r2SCAN run on (0001)-oriented kagome iron monostannide surface [P6/mmm] finished: WF = 4.68 eV [experiment: FeSn (hexagonal kagome (alternating Fe3Sn and Sn2 layers), P6/mmm): work function = 4.1 eV (film, (0001) face, secondary electron cut-off photoemission)]
r2SCAN run on Ca3Co2O7 [Cmc21] finished: E_f = -2.18 eV/atom
G0W0 from r²SCAN (with r²SCAN's spin-orbit coupling added) run on As2Ca2Cd [Cm] finished: calculated spin-orbit-corrected G0W0 minimum direct gap = 1.60 eV, calculated G0W0+SOC direct–fundamental gap difference = 0.00 eV
r2SCAN run on Li6OsN4 [P42/nmc] finished: bulk modulus B = 88 GPa
r2SCAN run on CoMn3Nb2 [P63/mmc] finished: maximum on-site magnetic moment = 2.76 μB, saturation magnetisation μ_0M_s = 0.00 T, unsigned degree of spin polarisation at E_F = 0.00 %, energy advantage of parallel spin alignment over the best alternative arrangement = -52 meV per magnetic atom
derived from DFT (r²SCAN) run on Bi2O10Te3 [C2/c] finished: r²SCAN bandgap before the G₀W₀ correction = 3.27 eV
HSE06 run on AuCs3Ge4 [Pmmn] finished: calculated E_gap = 1.34 eV
r2SCAN run on (11-20)-oriented NiSb3Zr5 surface [P63/mcm], no spin finished: surface energy per unit area = 1.40 J/m2